Calculations on PrLi₃S₃ (R3̄) with r2SCAN, of the electrons alone, at long wavelengths yield a birefringence of 0.022 and a refractive index of 2.122. With HSE06, on the structure from r2SCAN+rVV10, of the electrons alone, at long wavelengths, we obtain for GdI$_6$K$_2$Tl (R3, rhombohedral) a birefringence of 0.023 and a refractive index of 1.846. In the lab, PbAl2O4 (phase not stated) shows a refractive index of 1.85 (at 589 nm, along c). With HSE06, of the electrons alone, at long wavelengths, we obtain for lead aluminate (Ama2, orthorhombic) a birefringence of 0.041 and a refractive index of 1.820. With r2SCANh, of the electrons alone, at long wavelengths, we obtain for BGa$_2$O$_{12}$P$_3$ (P6$_3$/m, hexagonal) a birefringence of 0.022 and a refractive index of 1.643. Calculations on pyrochlore gadolinium hafnate with HSE06, on the structure from r2SCAN, of the electrons alone, at long wavelengths yield a birefringence of 0.000 and a refractive index of 2.014. Experimentally, CaTiO3 (perovskite, optically isometric) has a refractive index of 2.38 (at 589 nm, stabilised by a few per cent calcium aluminate in solid solution). Experimentally, CaTiO3 (perovskite, orthorhombic, Pnma) has a size of the birefringence of 0.002 (single crystal, at 589 nm). With HSE06, of the electrons alone, at long wavelengths, we obtain for tetragonal calcium titanium oxide perovskite a birefringence of 0.014 and a refractive index of 2.244. Calculations on GaInSe$_4$Zn (I$\bar{4}$, tetragonal) with r2SCANh, of the electrons alone, at long wavelengths yield a birefringence of 0.002 and a refractive index of 2.539. With HSE06, of the electrons alone, at long wavelengths, we obtain for Cd$_2$MgS$_3$ (Cmc2$_1$, orthorhombic) a birefringence of 0.017 and a refractive index of 2.139. With r2SCANh, of the electrons alone, at long wavelengths, we obtain for Li$_5$N$_4$Re (Pmmn, orthorhombic) a birefringence of 0.113 and a refractive index of 2.000. Calculations on Ba2BiScO6 (Fm-3m) with r2SCANh, of the electrons alone, at long wavelengths yield a birefringence of 0.000 and a refractive index of 2.088. In the lab, ZnSe (F-43m) shows a refractive index of 2.4 (mean value). Calculations on zinc-blende ZnSe (F-43m) with r2SCAN, of the electrons alone, at long wavelengths yield a birefringence of 0.000 and a refractive index of 2.530. Experiment gives Ca2SiO4 (larnite) a refractive index of 1.715 (at 589 nm, single tabulated value). Experiment gives Ca2SiO4 (β, P21/c) a size of the birefringence of 0.016. With r2SCAN0, of the electrons alone, at long wavelengths, we obtain for K2NiF4-type Ca2SiO4 (I4/mmm) a birefringence of 0.000 and a refractive index of 1.797. Calculations on CdMg$_3$Te$_4$ (P$\bar{4}$3m, cubic) with r2SCAN, of the electrons alone, at long wavelengths yield a birefringence of 0.000 and a refractive index of 2.343. Calculations on AlGeTe (R$\bar{3}$m, rhombohedral) with r2SCAN, of the electrons alone, at long wavelengths yield a birefringence of 0.505 and a refractive index of 2.996. With PBE0, of the electrons alone, at long wavelengths, we obtain for Ba3La4O9 (R3) a birefringence of 0.011 and a refractive index of 1.925. With r2SCANh, of the electrons alone, at long wavelengths, we obtain for BeCu$_2$GeS$_4$ (I$\bar{4}$2m, tetragonal) a birefringence of 0.146 and a refractive index of 2.605. With r2SCAN, of the electrons alone, at long wavelengths, we obtain for Al2Ge2O7 (C2/c) a birefringence of 0.022 and a refractive index of 1.721. With r2SCAN0, of the electrons alone, at long wavelengths, we obtain for AgSbSiO5 (Pnna) a birefringence of 0.028 and a refractive index of 1.726. When MgAl2O4 (spinel, Fd-3m) is measured, the refractive index is 1.723 (at 589 nm). With r2SCAN, of the electrons alone, at long wavelengths, we obtain for calcium ferrite-type magnesium aluminum oxide a birefringence of 0.011 and a refractive index of 1.757. Calculations on O$_6$SnTi$_2$ (Pnnm, orthorhombic) with r2SCANh, of the electrons alone, at long wavelengths yield a birefringence of 0.217 and a refractive index of 2.310. Calculations on PaTe$_4$Y (R$\bar{3}$m, rhombohedral) with r2SCANh, of the electrons alone, at long wavelengths yield a birefringence of 0.081 and a refractive index of 3.579. In experiments on PbZr0.5Ti0.5O3 (alloy, P4mm), the refractive index is 2.54 (film, ellipsometry at 633 nm). With r2SCANh, of the electrons alone, at long wavelengths, we obtain for PZT 50/50 (I4mm, tetragonal) a birefringence of 0.042 and a refractive index of 2.381. In experiments on CdF2 (Fm-3m), the refractive index is 1.55 (at 589 nm). Calculations on cadmium(II) fluoride (P4$_2$/mnm, tetragonal) with r2SCAN0, of the electrons alone, at long wavelengths yield a birefringence of 0.036 and a refractive index of 1.492. When AgGaTe2 (I-42d) is measured, the size of the birefringence is 0.017 (at 15000 nm) and the refractive index is 3.3 (chalcopyrite). Calculations on silver gallium telluride (I$\bar{4}$2d, tetragonal) with r2SCANh, of the electrons alone, at long wavelengths yield a birefringence of 0.012 and a refractive index of 2.975. With HSE06, on the structure from r2SCAN, of the electrons alone, at long wavelengths, we obtain for NiSb2O4 (P42/mbc) a birefringence of 0.054 and a refractive index of 2.138. With HSE06, of the electrons alone, at long wavelengths, we obtain for As$_3$O$_8$Tl (C2/c, monoclinic) a birefringence of 0.038 and a refractive index of 1.767. With r2SCAN0, of the electrons alone, at long wavelengths, we obtain for F$_6$GaLiMg (P4$_2$nm, tetragonal) a birefringence of 0.016 and a refractive index of 1.411. With HSE06, on the structure from r2SCAN+U, of the electrons alone, at long wavelengths, we obtain for CdNi$_2$O$_6$Te (R3, rhombohedral) a birefringence of 0.024 and a refractive index of 2.053. With HSEsol, of the electrons alone, at long wavelengths, we obtain for CdInSbTe (R3m, rhombohedral) a birefringence of 0.104 and a refractive index of 3.189. Calculations on O$_6$PbTi$_2$ (Pbcn, orthorhombic) with r2SCANh, of the electrons alone, at long wavelengths yield a birefringence of 0.138 and a refractive index of 2.451. With r2SCAN, of the electrons alone, at long wavelengths, we obtain for Sr5Mo2N7 (P-1) a birefringence of 0.123 and a refractive index of 2.306. With HSE06, on the structure from r2SCAN, of the electrons alone, at long wavelengths, we obtain for Ca3Fe2Zr2SiO12 (I41/acd) a birefringence of 0.008 and a refractive index of 1.940.